{"compound": "GeTiO3", "space_group": "Pm-3m", "method": "PBE", "Poisson's ratio from the Hill-averaged bulk and shear moduli": 0.300, "longitudinal sound velocity v_l (polycrystalline) [km/s]": 7.814, "transverse acoustic velocity v_T in polycrystalline form [km/s]": 4.174, "Debye temperature from elastic wave velocities [K]": 612.0}
{"compound": "cubic SrTiO3", "space_group": "Pm-3m", "method": "PBEsol", "Poisson's ratio from the Hill-averaged bulk and shear moduli": 0.235, "longitudinal sound velocity v_l (polycrystalline) [km/s]": 8.182, "transverse acoustic velocity v_T in polycrystalline form [km/s]": 4.817, "Debye temperature from elastic wave velocities [K]": 695.5, "experiment": "Poisson's ratio 0.24, longitudinal speed of sound 8.03 km/s (perovskite structure, polycrystal), transverse speed of sound 4.78 km/s (perovskite structure, polycrystal), Debye temperature 515 K (from heat capacity below 9 K, on a single crystal)"}
{"compound": "cubic perovskite potassium bismuthate", "space_group": "Pm-3m", "method": "LDA", "Poisson's ratio from the Hill-averaged bulk and shear moduli": 0.193, "longitudinal sound velocity v_l (polycrystalline) [km/s]": 5.364, "transverse acoustic velocity v_T in polycrystalline form [km/s]": 3.307, "Debye temperature from elastic wave velocities [K]": 442.1}
{"compound": "potassium iodide", "space_group": "Fm-3m", "method": "r2SCAN", "Poisson's ratio from the Hill-averaged bulk and shear moduli": 0.277, "experiment": "Poisson's ratio 0.265 (298.15 K)"}
{"compound": "L12 NiAu3", "space_group": "Pm-3m", "method": "PBEsol", "Poisson's ratio from the Hill-averaged bulk and shear moduli": 0.424, "longitudinal sound velocity v_l (polycrystalline) [km/s]": 3.569, "transverse acoustic velocity v_T in polycrystalline form [km/s]": 1.298, "Debye temperature from elastic wave velocities [K]": 176.5}
{"compound": "cesium tin bromide", "space_group": "Pm-3m", "system": "keeping the CsSnI3 lattice", "method": "r2SCAN", "Poisson's ratio from the Hill-averaged bulk and shear moduli": 0.183, "longitudinal sound velocity v_l (polycrystalline) [km/s]": 2.136, "transverse acoustic velocity v_T in polycrystalline form [km/s]": 1.331, "Debye temperature from elastic wave velocities [K]": 119.6}
{"compound": "gamma-germanium telluride", "space_group": "Pnma", "method": "LDA", "Poisson's ratio from the Hill-averaged bulk and shear moduli": 0.164, "experiment": "GeTe (R3m): Poisson's ratio 0.27 (resonant ultrasound spectroscopy at room temperature)"}
{"compound": "willemite-II silicon nitride", "space_group": "I-43d", "method": "PBEsol", "Poisson's ratio from the Hill-averaged bulk and shear moduli": 0.264, "Vickers hardness H_V from an empirical formula [GPa]": 22.00, "longitudinal sound velocity v_l (polycrystalline) [km/s]": 11.46, "transverse acoustic velocity v_T in polycrystalline form [km/s]": 6.485, "Debye temperature from elastic wave velocities [K]": 1010, "experiment": "Si3N4 (P63/m): Poisson's ratio 0.25 (ceramic, 298 K, hot-pressed with MgO sintering aid); Si3N4 (phase not stated): Vickers hardness 1600 kgf/mm² (ceramic), longitudinal speed of sound 11 km/s, transverse speed of sound 6.25 km/s (approximate), Debye temperature 1150 K"}
{"compound": "CsCl-type cesium bromide", "space_group": "Pm-3m", "method": "r2SCAN", "Poisson's ratio from the Hill-averaged bulk and shear moduli": 0.247, "longitudinal sound velocity v_l (polycrystalline) [km/s]": 2.540, "transverse acoustic velocity v_T in polycrystalline form [km/s]": 1.472, "Debye temperature from elastic wave velocities [K]": 141.7, "experiment": "Poisson's ratio 0.26 (cubic, 293 K, polycrystalline average calculated from single-crystal elastic data), longitudinal speed of sound 2.478 km/s (CsCl type, single crystal, 298 K, Hill average of single-crystal constants, ultrasonic pulse), transverse speed of sound 1.413 km/s (CsCl type, single crystal, 286 K, Hill average of single-crystal constants, ultrasonic pulse), Debye temperature 119 K"}
{"compound": "titanium dioxide", "space_group": "Fm-3m", "system": "keeping the HfO2 lattice", "method": "PBE", "Poisson's ratio from the Hill-averaged bulk and shear moduli": 0.358, "experiment": "unstrained TiO2 (rutile, P42/mnm): Poisson's ratio 0.278"}
{"compound": "half-Heusler MgCuBi", "method": "r2SCAN+D3(BJ)", "Poisson's ratio from the Hill-averaged bulk and shear moduli": 0.274, "longitudinal sound velocity v_l (polycrystalline) [km/s]": 3.860, "transverse acoustic velocity v_T in polycrystalline form [km/s]": 2.152, "Debye temperature from elastic wave velocities [K]": 258.9}
{"compound": "Hf3SiO8", "space_group": "P-43m", "system": "keeping the Hf3TiO8 lattice", "method": "PBE", "Poisson's ratio from the Hill-averaged bulk and shear moduli": 0.336, "longitudinal sound velocity v_l (polycrystalline) [km/s]": 5.920, "transverse acoustic velocity v_T in polycrystalline form [km/s]": 2.946, "Debye temperature from elastic wave velocities [K]": 444.4}
{"compound": "MgZnGa4O8", "space_group": "F-43m", "system": "keeping the MgZnAl4O8 lattice", "method": "PBE", "Poisson's ratio from the Hill-averaged bulk and shear moduli": 0.364, "longitudinal sound velocity v_l (polycrystalline) [km/s]": 7.693, "transverse acoustic velocity v_T in polycrystalline form [km/s]": 3.555, "Debye temperature from elastic wave velocities [K]": 558.2}
{"compound": "LiZnN", "space_group": "F-43m", "method": "PBEsol", "Poisson's ratio from the Hill-averaged bulk and shear moduli": 0.204, "longitudinal sound velocity v_l (polycrystalline) [km/s]": 7.079, "transverse acoustic velocity v_T in polycrystalline form [km/s]": 4.315, "Debye temperature from elastic wave velocities [K]": 668.5}
{"compound": "BaTaO3", "space_group": "Pm-3m", "method": "PBEsol", "Poisson's ratio from the Hill-averaged bulk and shear moduli": 0.274, "longitudinal sound velocity v_l (polycrystalline) [km/s]": 6.078, "transverse acoustic velocity v_T in polycrystalline form [km/s]": 3.393, "Debye temperature from elastic wave velocities [K]": 471.9}
{"compound": "Rb2WBr6", "space_group": "Fm-3m", "method": "r2SCAN", "Poisson's ratio from the Hill-averaged bulk and shear moduli": 0.287, "longitudinal sound velocity v_l (polycrystalline) [km/s]": 2.303, "transverse acoustic velocity v_T in polycrystalline form [km/s]": 1.260, "Debye temperature from elastic wave velocities [K]": 131.5}
{"compound": "B4P3N", "space_group": "P-43m", "method": "PBE+D3", "Poisson's ratio from the Hill-averaged bulk and shear moduli": 0.132, "Vickers hardness H_V from an empirical formula [GPa]": 28.12, "longitudinal sound velocity v_l (polycrystalline) [km/s]": 11.92, "transverse acoustic velocity v_T in polycrystalline form [km/s]": 7.762, "Debye temperature from elastic wave velocities [K]": 1173}
{"compound": "FeRhAl2", "space_group": "Fm-3m", "method": "r2SCAN", "Poisson's ratio from the Hill-averaged bulk and shear moduli": 0.240, "longitudinal sound velocity v_l (polycrystalline) [km/s]": 7.263, "transverse acoustic velocity v_T in polycrystalline form [km/s]": 4.250, "Debye temperature from elastic wave velocities [K]": 606.2}
{"compound": "scandium nitride", "space_group": "Fm-3m", "system": "keeping the InN lattice", "method": "r2SCAN", "Poisson's ratio from the Hill-averaged bulk and shear moduli": 0.153, "longitudinal sound velocity v_l (polycrystalline) [km/s]": 8.845, "transverse acoustic velocity v_T in polycrystalline form [km/s]": 5.662, "Debye temperature from elastic wave velocities [K]": 794.5, "experiment": "unstrained ScN (Fm-3m): Debye temperature 721 K"}
{"compound": "diamond cubic tin", "method": "LDA", "Poisson's ratio from the Hill-averaged bulk and shear moduli": 0.248, "Vickers hardness H_V from an empirical formula [GPa]": 4.172, "longitudinal sound velocity v_l (polycrystalline) [km/s]": 3.713, "transverse acoustic velocity v_T in polycrystalline form [km/s]": 2.150, "Debye temperature from elastic wave velocities [K]": 221.5, "experiment": "Debye temperature 210 K (gray, calorimetric, low-temperature limit); Sn (I41/amd): longitudinal speed of sound 3380 m/s (293 K), transverse speed of sound 1.67 km/s (polycrystal, 295 K); Sn (phase not stated): Knoop hardness 7.1 kgf/mm² (polycrystal, 100 g load); Sn (tetragonal, I41/amd): Poisson's ratio 0.33 (298 K)"}
{"compound": "gallium antimonide", "space_group": "F-43m", "system": "keeping the InSb lattice", "method": "PBE", "remark": "doubtful", "Poisson's ratio from the Hill-averaged bulk and shear moduli": 0.029, "longitudinal sound velocity v_l (polycrystalline) [km/s]": 3.035, "experiment": "unstrained GaSb (sphalerite, F-43m): Poisson's ratio 0.3"}
{"compound": "zinc-blende indium phosphide", "space_group": "F-43m", "method": "PBEsol", "Poisson's ratio from the Hill-averaged bulk and shear moduli": 0.293, "Vickers hardness H_V from an empirical formula [GPa]": 4.873, "longitudinal sound velocity v_l (polycrystalline) [km/s]": 4.801, "transverse acoustic velocity v_T in polycrystalline form [km/s]": 2.599, "Debye temperature from elastic wave velocities [K]": 294.0, "experiment": "Poisson's ratio 0.36, Knoop hardness 535 kgf/mm² (cubic, 298 K), longitudinal speed of sound 5.13 km/s, transverse speed of sound 3.1 km/s, Debye temperature 321 K"}
{"compound": "B2 AlRh", "space_group": "Pm-3m", "system": "on the lattice of MnRh", "method": "r2SCAN+rVV10", "Poisson's ratio from the Hill-averaged bulk and shear moduli": 0.280, "longitudinal sound velocity v_l (polycrystalline) [km/s]": 6.205, "transverse acoustic velocity v_T in polycrystalline form [km/s]": 3.429, "Debye temperature from elastic wave velocities [K]": 475.1}
{"compound": "CsPbI3", "space_group": "Pm-3m", "system": "on the lattice of CsPbBr3", "method": "PBEsol", "Poisson's ratio from the Hill-averaged bulk and shear moduli": 0.359}
{"compound": "Sr4Te3Se", "space_group": "Pm-3m", "system": "on the lattice of Ca4Te3Se", "method": "PBEsol", "Poisson's ratio from the Hill-averaged bulk and shear moduli": 0.305, "longitudinal sound velocity v_l (polycrystalline) [km/s]": 4.375, "transverse acoustic velocity v_T in polycrystalline form [km/s]": 2.316, "Debye temperature from elastic wave velocities [K]": 248.4}
{"compound": "Mg4GeSiO8", "space_group": "F-43m", "system": "keeping the Mg4SnSiO8 lattice", "method": "PBEsol", "Poisson's ratio from the Hill-averaged bulk and shear moduli": 0.209, "longitudinal sound velocity v_l (polycrystalline) [km/s]": 8.242, "transverse acoustic velocity v_T in polycrystalline form [km/s]": 4.998, "Debye temperature from elastic wave velocities [K]": 752.7}
{"compound": "Cu2O", "space_group": "Pn-3m", "method": "r2SCAN", "Poisson's ratio from the Hill-averaged bulk and shear moduli": 0.476, "longitudinal sound velocity v_l (polycrystalline) [km/s]": 4.662, "transverse acoustic velocity v_T in polycrystalline form [km/s]": 0.989, "Debye temperature from elastic wave velocities [K]": 143.6, "experiment": "Poisson's ratio 0.455 (Cu2O type, Hill average from single-crystal elastic constants, ultrasonic pulse), longitudinal speed of sound 4.5 km/s (single crystal), Debye temperature 182 K (298 K, from Debye-Waller factor, using heavy-atom mass only, X-ray diffraction)"}
{"compound": "Ag", "space_group": "Fm-3m", "method": "r2SCAN", "Poisson's ratio from the Hill-averaged bulk and shear moduli": 0.368, "longitudinal sound velocity v_l (polycrystalline) [km/s]": 3.751, "transverse acoustic velocity v_T in polycrystalline form [km/s]": 1.716, "Debye temperature from elastic wave velocities [K]": 222.7, "experiment": "Poisson's ratio 0.38 (bulk), longitudinal speed of sound 3.7 km/s, transverse speed of sound 1690 m/s (fcc), Debye temperature 227 K (from the heat capacity)"}
{"compound": "rock-salt nickel hydride", "method": "AM05", "Poisson's ratio from the Hill-averaged bulk and shear moduli": 0.336, "longitudinal sound velocity v_l (polycrystalline) [km/s]": 6.439, "transverse acoustic velocity v_T in polycrystalline form [km/s]": 3.199, "Debye temperature from elastic wave velocities [K]": 583.4, "experiment": "Debye temperature 366 K"}
{"compound": "cubic zirconia", "space_group": "Fm-3m", "method": "PBE", "Poisson's ratio from the Hill-averaged bulk and shear moduli": 0.305, "longitudinal sound velocity v_l (polycrystalline) [km/s]": 7.854, "transverse acoustic velocity v_T in polycrystalline form [km/s]": 4.159, "Debye temperature from elastic wave velocities [K]": 621.1, "experiment": "Poisson's ratio 0.31 (cubic, 298 K); ZrO2 (phase not stated): longitudinal speed of sound 7020 m/s, or 7.02 km/s (ceramic, sample density 5.70 g/cm3), transverse speed of sound 3660 m/s, or 3.66 km/s (ceramic, sample density 5.70 g/cm3)"}
{"compound": "antiperovskite La3InO", "method": "r2SCAN+rVV10", "Poisson's ratio from the Hill-averaged bulk and shear moduli": 0.259, "longitudinal sound velocity v_l (polycrystalline) [km/s]": 4.278, "transverse acoustic velocity v_T in polycrystalline form [km/s]": 2.440, "Debye temperature from elastic wave velocities [K]": 272.6}
{"compound": "gamma-copper(I) chloride", "method": "PBE", "Poisson's ratio from the Hill-averaged bulk and shear moduli": 0.402, "longitudinal sound velocity v_l (polycrystalline) [km/s]": 3.927, "transverse acoustic velocity v_T in polycrystalline form [km/s]": 1.593, "Debye temperature from elastic wave velocities [K]": 197.4, "experiment": "Poisson's ratio 0.396 (zincblende, Hill average from single-crystal stiffnesses, ultrasonic pulse), longitudinal speed of sound 3.512 km/s (zincblende, Hill average from single-crystal stiffnesses, ultrasonic pulse), transverse speed of sound 1.456 km/s (zincblende, Hill average from single-crystal stiffnesses, ultrasonic pulse), Debye temperature 179 K"}